CdHg5Te6 (space group P3m1) / r2SCAN / unit-cell edge length a 4.652 Å / unit cell dimension c 22.77 Å / crystal density 7.321 g/cm^3 / average distance from each atom to its closest neighbor 2.845 Å
Au2SbSe (space group R-3m) / r2SCAN / unit-cell edge length a 3.918 Å / unit cell dimension c 19.62 Å / crystal density 11.36 g/cm^3 / average distance from each atom to its closest neighbor 2.783 Å
Sc4CoCu3 (space group P4/mmm), -2.4% equibiaxial strain in (001) / PBEsol / unit-cell edge length a 3.086 Å / unit cell dimension c 13.26 Å / crystal density 5.647 g/cm^3 / average distance from each atom to its closest neighbor 2.724 Å / min. Co–1NN distance 2.667 Å / maximum distance from Co to its first-shell neighbors 2.667 Å
ScPd5Al4 (space group P4/mmm) / r2SCAN / unit-cell edge length a 3.076 Å / unit cell dimension c 15.75 Å / crystal density 7.632 g/cm^3 / average distance from each atom to its closest neighbor 2.650 Å
SrTi3O7 (space group P21/m), +2% uniaxial strain along [100] / r2SCAN / unit-cell edge length a 6.776 Å / cell parameter along the b axis 3.789 Å / unit cell dimension c 10.68 Å / crystal density 4.196 g/cm^3 / average distance from each atom to its closest neighbor 1.904 Å / min. O–1NN distance 1.771 Å
C5BCl2MnO5 (space group Fdd2) / HSE06+D3 / unit-cell edge length a 6.800 Å / cell parameter along the b axis 23.95 Å / unit cell dimension c 12.11 Å / crystal density 1.863 g/cm^3 / average distance from each atom to its closest neighbor 1.324 Å / min. O–1NN distance 1.141 Å [expt.: a = 6.776, b = 23.778, c = 12.024 Å (173 K, diffraction, on the paper's own axes)]
Sr2MgAl3 (space group Cm) / r2SCAN / unit-cell edge length a 11.51 Å / cell parameter along the b axis 4.831 Å / unit cell dimension c 8.009 Å / crystal density 2.888 g/cm^3 / average distance from each atom to its closest neighbor 2.966 Å / conventional unit cell angle β 133.6 deg
fluorine (F) (space group Cmce) / r²SCAN+D3(BJ) (remark: doubtful) / unit-cell edge length a 4.907 Å / cell parameter along the b axis 3.250 Å / unit cell dimension c 6.438 Å / average distance from each atom to its closest neighbor 1.416 Å
C15 TiCr2, under 4 GPa / r2SCAN / unit-cell edge length a 6.767 Å / crystal density 6.510 g/cm^3 / average distance from each atom to its closest neighbor 2.530 Å / min. Ti–1NN distance 2.806 Å / maximum distance from Ti to its first-shell neighbors 2.930 Å / volumetric strain -1.781 % [expt.: TiCr2 (C15, Fd-3m) at ambient pressure: a = 6.993 Å]
Mg2CuAlSe4 (space group I-4), under 6 GPa / HSE06 / unit-cell edge length a 5.619 Å / unit cell dimension c 11.16 Å / crystal density 4.291 g/cm^3 / average distance from each atom to its closest neighbor 2.388 Å / mean distance between the aluminum site and the 4 closest atoms 2.347 Å
C7H5IO2 (space group P21), under 3 GPa / r²SCAN+D3(BJ) / unit-cell edge length a 3.726 Å / cell parameter along the b axis 5.702 Å / unit cell dimension c 14.29 Å / crystal density 2.713 g/cm^3 / average distance from each atom to its closest neighbor 1.199 Å / min. H–1NN distance 1.013 Å
MoNi7 (space group P-6m2), -0.5% biaxial strain in the (0001) plane / r2SCAN / unit-cell edge length a 4.976 Å / unit cell dimension c 4.080 Å / crystal density 9.619 g/cm^3 / average distance from each atom to its closest neighbor 2.468 Å / min. Mo–1NN distance 2.488 Å / maximum distance from Mo to its first-shell neighbors 2.509 Å
V3Pd7 (space group C2/m), moments aligned ferromagnetically / r2SCAN / unit-cell edge length a 13.99 Å / cell parameter along the b axis 3.899 Å / unit cell dimension c 5.477 Å / crystal density 10.19 g/cm^3 / average distance from each atom to its closest neighbor 2.699 Å / conventional unit cell angle β 101.8 deg
RuZrNbN2 (space group R3m), -3% uniaxial strain parallel to [0001] / r2SCAN / unit-cell edge length a 3.159 Å / unit cell dimension c 21.32 Å / crystal density 8.467 g/cm^3 / average distance from each atom to its closest neighbor 2.137 Å / min. Ru–1NN distance 2.022 Å / maximum distance from Ru to its first-shell neighbors 2.022 Å
Hg2Ge2PAs3 (space group C2), -0.5% equibiaxial strain in (001) / r2SCAN / unit-cell edge length a 8.332 Å / cell parameter along the b axis 11.20 Å / unit cell dimension c 8.403 Å / crystal density 6.796 g/cm^3 / average distance from each atom to its closest neighbor 2.447 Å / min. As–1NN distance 2.429 Å
BaCo2Si (space group Pmmn) / r2SCAN / unit-cell edge length a 4.091 Å / cell parameter along the b axis 6.788 Å / crystal density 5.644 g/cm^3 / average distance from each atom to its closest neighbor 2.529 Å
PdSe2Br6 (space group P-1) / r²SCAN+D3(BJ) / unit-cell edge length a 4.593 Å / cell parameter along the b axis 7.124 Å / unit cell dimension c 8.900 Å / crystal density 4.471 g/cm^3 / average distance from each atom to its closest neighbor 2.375 Å
Y2Pt4ZnGa3 (space group P-4m2) / r2SCAN / unit-cell edge length a 4.069 Å / unit cell dimension c 10.99 Å / crystal density 11.25 g/cm^3 / average distance from each atom to its closest neighbor 2.615 Å
Sr2Ti2Sb2OF2 (space group I4/mmm), +2% biaxial strain in the (001) plane / r2SCAN / unit-cell edge length a 4.188 Å / unit cell dimension c 20.62 Å / crystal density 5.220 g/cm^3 / average distance from each atom to its closest neighbor 2.450 Å / min. F–1NN distance 2.498 Å / maximum distance from F to its first-shell neighbors 2.498 Å [expt.: unstrained Sr2Ti2Sb2OF2 (I4/mmm): a = 4.109 Å]
NbWSe5 (space group P21/m) / r²SCAN+rVV10 / unit-cell edge length a 9.456 Å / cell parameter along the b axis 3.446 Å / unit cell dimension c 10.25 Å / crystal density 7.239 g/cm^3 / average distance from each atom to its closest neighbor 2.510 Å / conventional unit cell angle β 112.7 deg
SnSi7C2Ge6 (space group R3m), -0.8% equibiaxial strain in (0001) / r2SCAN / unit-cell edge length a 3.754 Å / unit cell dimension c 74.57 Å / crystal density 4.242 g/cm^3 / average distance from each atom to its closest neighbor 2.216 Å / min. Ge–1NN distance 2.333 Å / maximum distance from Ge to its first-shell neighbors 2.640 Å
α-BaCu2Se2, +1.2% equibiaxial strain in (001) / r2SCAN / unit-cell edge length a 9.703 Å / cell parameter along the b axis 4.247 Å / unit cell dimension c 10.70 Å / crystal density 6.364 g/cm^3 / average distance from each atom to its closest neighbor 2.616 Å / min. Cu–1NN distance 2.470 Å [expt.: BaCu2Se2 (Pnma): a = 9.594, b = 4.214, c = 10.775 Å (diffraction, on the paper's own axes)]
SrCd6As2 (space group P4/mmm), at 3 GPa / r2SCAN / unit-cell edge length a 4.285 Å / unit cell dimension c 10.87 Å / crystal density 7.586 g/cm^3 / average distance from each atom to its closest neighbor 2.917 Å / mean radius of the first coordination shell around the cadmium site 3.022 Å
Ti3Mo4 (space group I4/mmm), under 10 GPa / r2SCAN / unit-cell edge length a 3.096 Å / unit cell dimension c 22.18 Å / crystal density 8.238 g/cm^3 / average distance from each atom to its closest neighbor 2.667 Å / min. Mo–1NN distance 2.647 Å / maximum distance from Mo to its first-shell neighbors 3.238 Å
CrMoN2 (space group P4/mmm), under 6 GPa / PBEsol / unit-cell edge length a 2.962 Å / unit cell dimension c 4.153 Å / crystal density 8.017 g/cm^3 / average distance from each atom to its closest neighbor 2.076 Å / min. Mo–1NN distance 2.076 Å / maximum distance from Mo to its first-shell neighbors 2.095 Å
In2AlBN4 (space group R3m) / HSE06 / unit-cell edge length a 3.200 Å / unit cell dimension c 31.73 Å / crystal density 5.725 g/cm^3 / average distance from each atom to its closest neighbor 1.823 Å
cubic perovskite BaNbO3 (space group Pm-3m), +0.5% equibiaxial strain in (111) / r2SCAN / unit-cell edge length a 4.107 Å / crystal density 6.668 g/cm^3 / average distance from each atom to its closest neighbor 2.222 Å / min. Nb–1NN distance 2.054 Å / maximum distance from Nb to its first-shell neighbors 2.054 Å / lattice strain Δd/d_0 of the (111) planes -0.432 % [expt.: unstrained BaNbO3 (perovskite, Pm-3m): a = 4.093 Å (second of two samples, powder diffraction)]
Zr2Se3Te (space group C2/m), +0.5% uniaxial strain parallel to [010] / HSE06+D3 / unit-cell edge length a 14.60 Å / cell parameter along the b axis 3.854 Å / unit cell dimension c 13.21 Å / crystal density 5.487 g/cm^3 / average distance from each atom to its closest neighbor 2.703 Å / min. Te–1NN distance 2.894 Å
Mo2IrNiSi2 (space group F-43m), at 8 GPa / r2SCAN / unit-cell edge length a 11.26 Å / crystal density 9.285 g/cm^3 / average distance from each atom to its closest neighbor 2.380 Å / min. Ir–1NN distance 2.428 Å / maximum distance from Ir to its first-shell neighbors 2.543 Å / volumetric strain -3.374 %
α-NbPt3, -1% equibiaxial strain in (100) / r2SCAN / unit-cell edge length a 4.631 Å / cell parameter along the b axis 5.516 Å / unit cell dimension c 4.850 Å / crystal density 18.18 g/cm^3 / average distance from each atom to its closest neighbor 2.757 Å / min. Pt–1NN distance 2.756 Å [expt.: NbPt3 (Pmmn): a = 4.564, b = 5.534 Å (cell quoted from ICSD 645212, on the paper's own axes)]
PtNi4 (space group I4/m), +0.8% biaxial strain in the (001) plane / PBEsol / unit-cell edge length a 5.689 Å / unit cell dimension c 3.541 Å / crystal density 12.46 g/cm^3 / average distance from each atom to its closest neighbor 2.492 Å / min. Ni–1NN distance 2.480 Å / maximum distance from Ni to its first-shell neighbors 2.579 Å
full-Heusler TiRu2Si / r2SCAN / unit-cell edge length a 5.966 Å / crystal density 8.698 g/cm^3 / average distance from each atom to its closest neighbor 2.583 Å / min. Ru–1NN distance 2.583 Å / maximum distance from Ru to its first-shell neighbors 2.583 Å [expt.: a = 5.96 Å (L2_1, powder, XRD Rietveld refinement)]